Simulation summary

Within PET-OMAD-S (machine-learned potential), C2SiTa in P3m1, No. 156 ((0001)-plane biaxial strain: -1%) is found to have a cell volume per atom of 12.0 Å³ per atom.

Within PBEsol, skutterudite cobalt triantimonide is found to have a Hill shear modulus of 63.39 GPa, an isotropic Young's modulus in the Voigt–Reuss–Hill (VRH) scheme of 156.1 GPa, a stiffness matrix element C11 of 205.0 GPa, a stiffness matrix element C12 of 42.67 GPa and a stiffness matrix element C44 of 53.70 GPa. As measured, it has a shear modulus of 57 GPa (skutterudite, 298 K, 95% dense) and a Young's modulus of 148 GPa (ultrasound and nanoindentation).

Mo3WS8 in Pmm2 (-1.6% biaxial strain in the (010) plane) was studied in HSE06@PBE, where its calculated VBM–CBM gap equals 1.30 eV.

Within rev-vdW-DF2, AsBInN in P3m1, No. 156 (at the lattice parameters of GaBNAs) (remark: doubtful) is found to have an electronic DOS in a window of about ±0.2 eV centered on the Fermi energy of 0.312 states/eV per atom and a Fermi velocity averaged over the Fermi surface of 8.113 10⁵ m/s.

Within PBE, InGaO3 in R32 is found to have a lowest q = 0 optical phonon frequency ν_opt (minus sign if imaginary) of 123.5 cm^-1.

HfZrN2 in R-3m was studied in PET-OMat-S (machine-learned potential), where its energy per atom referenced to the P-3m1 atomic arrangement equals -10.04 meV per atom.

Within r²SCAN, lead zirconate titanate 50/50 in P4/mmm, No. 123 (under 2.5 GPa pressure) is found to have a lattice constant a of 4.054 Å, a unit cell dimension c of 8.026 Å, a density of 8.178 g/cc, an average nearest-neighbor distance of 2.140 Å and a minimum distance from Pb to any other atom of 2.776 Å.

Within LDA, SiGe3 in P-4m2 (+1.2% biaxial strain in the (001) plane) is found to have a calculated VBM–CBM gap of 0.32 eV.